Simulation summary

hybrid DFT (HSE06) predicts that calcium cadmium zinc selenide (CaCd2ZnSe4) (R3m, rhombohedral) (at 1 gigapascals) has a mean atomic volume of 28.4 A^3/atom.
Experiment gives MoTe2 (P63/mmc) a volume of 24.96 Å³/atom (diffraction). rVV10 gives molybdenum telluride (MoTe2) (P-6m2, hexagonal) a mean atomic volume of 29.0 A^3/atom.
SevenNet-l3i5 (machine-learned potential) gives CuGaSeTe (I212121) a mean atomic volume of 25.3 A^3/atom.
PET-OMat-S (machine-learned potential) gives manganese germanide (MnGe) (P6/mmm, hexagonal) a mean atomic volume of 15.0 A^3/atom.
EAM (force field) gives TaPt5 (Cmmm) a mean atomic volume of 15.5 A^3/atom.
DFT (r2SCAN) gives zirconium indium selenide (ZrInSe) (P4/nmm, tetragonal) a mean atomic volume of 21.9 A^3/atom.
DFT (PBEsol) gives the Ta-Zn-Al compound TaZnAl2 (I-4m2, tetragonal) a mean atomic volume of 15.3 A^3/atom.
r2SCAN+rVV10 gives Bi4SeTe5 (R-3m) a mean atomic volume of 33.9 A^3/atom.
DFT (r2SCAN) gives the Ir-Cd compound IrCd2 (Fm-3m, cubic) (remark: doubtful: two programs disagree under PBEsol) a mean atomic volume of 21.0 A^3/atom.
r2SCAN-L predicts that the Ta-Co-Ni compound TaCo2Ni (P4/mmm, tetragonal) has a mean atomic volume of 12.0 A^3/atom.
DFT (PBEsol) gives BeHg6Se5Te2 (R3m, rhombohedral) a mean atomic volume of 28.6 A^3/atom.
PET-OMAD-S (machine-learned potential) gives rubidium barium phosphide (RbBaP) (F-43m, cubic) a mean atomic volume of 38.1 A^3/atom.
WC predicts that sodium lithium bismuth bromide (NaLi2BiBr6) (R3, rhombohedral) has a mean atomic volume of 27.9 A^3/atom.
PET-OMAD-S (machine-learned potential) predicts that zinc-blende AlP (F-43m) (+1% uniaxial strain along [110]) has a mean atomic volume of 20.6 A^3/atom.
DFT (PBEsol) predicts that Ge2O8TaY (I-4, tetragonal) has a mean atomic volume of 10.5 A^3/atom.
DFT (r2SCAN) gives indium antimonide (In3Sb2) (P-3m1, trigonal) a mean atomic volume of 31.1 A^3/atom.
vdW-DF2 gives calcium indium oxide (Ca3In2O6) (I4/mmm, tetragonal) a mean atomic volume of 15.6 A^3/atom.
When CrN (Fm-3m) is measured, the volume is 8.92 Å³/atom (diffraction). DFT (r2SCAN) gives CrN (P63mc) a mean atomic volume of 8.1 A^3/atom.
PBEsol+D3(BJ) predicts that CuIn3P2S2 (P-4m2, tetragonal) has a mean atomic volume of 22.4 A^3/atom.
In experiments on NbN (P-6m2) at ambient pressure, the volume is 10.44 Å³/atom (diffraction). DFT (PBEsol) predicts that WC-type NbN (P-6m2) (at 5 GPa) has a mean atomic volume of 10.5 A^3/atom.
Measurements on unstrained CdS (F-43m) find a volume of 24.81 Å³/atom (diffraction). DFT (r2SCAN) gives zinc-blende CdS (F-43m, cubic) (uniaxial strain ∥ [001]: -1%) a mean atomic volume of 25.4 A^3/atom.
SevenNet-0 (machine-learned potential) gives AlCsInO4Rb (P2/m, monoclinic) a mean atomic volume of 15.4 A^3/atom.
PBEsol+D3 predicts that As2Ga3InSb2 (Amm2, orthorhombic) (at 2 gigapascals) has a mean atomic volume of 26.2 A^3/atom.
DFT (PBEsol) gives As4Be2SiSn (I-4, tetragonal) (under biaxial strain of -0.8% in the (110) plane) a mean atomic volume of 20.0 A^3/atom.